Calculations on the 197Au Mössbauer spectrum of tetragonal ZrRuAu2 (space group P4/mmm) with DFT-r2SCAN yield a nuclear quadrupole splitting of Au of 1.50 mm/s, a gold electric field gradient (Vzz) of 14.0 ×10²¹ V/m² and an Au quadrupolar asymmetry parameter ηQ of 0.23.

With r²SCAN shifted to the HSE06 gap, we obtain for monoclinic ScP2O7 (space group P2_1) a 589 nm absorption coefficient due to k-conserving transitions of 17 per μm.

Calculations on monoclinic Mg2Si2AsP3 (space group C2) with DFT-r2SCAN yield a √⟨u²⟩ per Cartesian component for Mg at 298 K of 0.108 Å, a √⟨u²⟩ per Cartesian component for Si at 298 K of 0.083 Å, a √⟨u²⟩ per Cartesian component for As at 298 K of 0.089 Å and a √⟨u²⟩ per Cartesian component for P at 298 K of 0.088 Å.

Calculations on hexagonal magnesium boron nitride (space group P6_3/m) with DFT-r2SCAN yield a polaron-renormalised hole mass of 3.8 mₑ.

With DFT-r2SCAN, we obtain for the 197Au Mössbauer spectrum of rhombohedral La2Au6Ga3 (space group R-3c) a nuclear quadrupole splitting of Au of 1.45 mm/s, a gold electric field gradient (Vzz) of 12.2 ×10²¹ V/m² and an Au quadrupolar asymmetry parameter ηQ of 0.88.

With DFT-r2SCAN, we obtain for tetragonal Hf4Ir3Cu (space group I4/mmm) a Hf quadrupolar asymmetry parameter ηQ of 0.23.

Calculations on monoclinic OsSeS (space group P2_1/c) with DFT-r2SCAN yield an osmium electric field gradient (Vzz) of 12.4 ×10²¹ V/m², an Os quadrupolar asymmetry parameter ηQ of 0.93, a magnitude of the Os quadrupole coupling constant of 258 MHz and an Os NQR frequency ν_NQR (highest line) of 146 MHz.

Calculations on BaPdS2 (space group Cmcm) with GW (G0W0@r²SCAN) yield a calculated bandgap energy of 1.19 eV.

Calculations on trigonal SrRuTeO6 (space group P312) with DFT-r2SCAN yield an rms vibrational amplitude of oxygen in the c direction at 298 K of 0.098 Å and a root-mean-square displacement of oxygen perpendicular to the c axis at 298 K of 0.091 Å.

Calculations on monoclinic silver indium tungstate (space group P2/c) with GW (G0W0@r²SCAN) yield a calculated bandgap energy of 4.04 eV. Experiment gives AgInW2O8 (P2/c) a band gap of 3.12 eV (nanostructure, UV-vis diffuse reflectance).

Calculations on tetragonal Zn2SnSe4 (space group I-42m) with r²SCAN+rVV10 and r²SCAN yield a polaron-renormalised hole mass of 0.83 mₑ.

With DFT-HSE06, we obtain for the H_i defect in monoclinic Cu2CdSiSe3S (space group Cm) a (+1/-1) charge transition level above the VBM of 0.97 eV and a (+1/-1) charge transition level below the CBM of 0.70 eV.

With DFT-r2SCAN, we obtain for orthorhombic SrIr2In3 (space group Cmcm) an iridium electric field gradient (Vzz) of -16.0 ×10²¹ V/m² and an Ir quadrupolar asymmetry parameter ηQ of 0.23.

With DFT-r2SCAN, we obtain for tetragonal Co2RhPt (space group P4/mmm) an elastic stiffness C11 of 316 GPa.

With r²SCAN with HSE06 band edges, we obtain for the Al_Hf defect in orthorhombic Hf3O3N2 (space group Cmcm) (4c position, (x, y, z) = (0, 0.19, 0.25), growth chemical potentials minimizing the defect's E_form) (remark: further charges may be stable) a formation energy ΔEf with the Fermi level at the center of the bandgap of 1.90 eV.

With DFT-HSE06, we obtain for interstitial Br in K2SeBr6 (space group P4/mnc) a (+1/0) charge transition level above the VBM of 1.68 eV, a donor ionization energy (+1/0) of 0.80 eV, an acceptor ionization energy (0/-1) of 1.87 eV and a (0/-1) charge transition level below the CBM of 0.60 eV.

With DFT-r2SCAN, we obtain for tetragonal YFeCoSi2 (space group I-4m2) a Curie transition temperature of 121 K, a T_MFA of 294 K and a TCW of -608 K.

With DFT-HSE06, we obtain for the V_C defect in orthorhombic MgB2C2 (space group Cmce) (Wyckoff position 8f (0, 0.08, 0.77)) (remark: further charges may be stable) a (+2/+1) charge transition level above the VBM of 0.85 eV, a (+2/+1) charge transition level below the CBM of 1.04 eV, a (+1/0) charge transition level above the VBM of 1.16 eV and a donor ionization energy (+1/0) of 0.73 eV.

Calculations on monoclinic Sc3FeAg (space group P2_1/m) with r²SCAN+SOC yield a Fe orbital moment for magnetization along the b axis of 0.042 μB, an Ag orbital moment for magnetization along the b axis of 0.004 μB, a m_orb(Fe) for M ∥ [1 0 −0.42] of 0.044 μB and a m_orb(Ag) for M ∥ [1 0 −0.42] of 0.002 μB.

With DFT-r2SCAN, we obtain for the 193Ir Mössbauer spectrum of Ca2Ir2Sn3 (space group C2/m) a nuclear quadrupole splitting of Ir of 1.14 mm/s, an iridium electric field gradient (Vzz) of 7.36 ×10²¹ V/m² and an Ir quadrupolar asymmetry parameter ηQ of 0.10.

With HSE06+SOC, we obtain for holes in orthorhombic Rb2SnAs2 (space group Ibam) a thermoelectric power (TEP) at 600 K with doping of 1e+18 per cubic centimetre of 660 μV K⁻¹, a thermoelectric power (TEP) at 600 K with doping of 1e+19 per cubic centimetre of 462 μV K⁻¹, a thermoelectric power (TEP) at 600 K with doping of 1e+20 per cubic centimetre of 271 μV K⁻¹ and a thermoelectric power (TEP) at 600 K with doping of 1e+21 per cubic centimetre of 116 μV K⁻¹.

With r²SCAN+SOC, we obtain for tetragonal TiMn2Pt9 (space group P4/mmm) a magnetic anisotropy constant K of -1.04 MJ/m³ and a magnetic anisotropy ΔE of -0.59 meV per magnetic atom.

With r²SCAN+SOC, we obtain for Sr3Y2BiCu3FeO12 (space group Amm2) an orbital contribution to the Fe magnetic moment with spins oriented along the a axis of 0.016 μB and a Fe orbital moment for magnetization along the b axis of 0.016 μB.

With DFT-r2SCAN, we obtain for the 197Au Mössbauer spectrum of tetragonal Y2Pt5Cu2Au (space group P4/mbm) a nuclear quadrupole splitting of Au of -1.31 mm/s, a gold electric field gradient (Vzz) of -12.3 ×10²¹ V/m² and an Au quadrupolar asymmetry parameter ηQ of 0.00.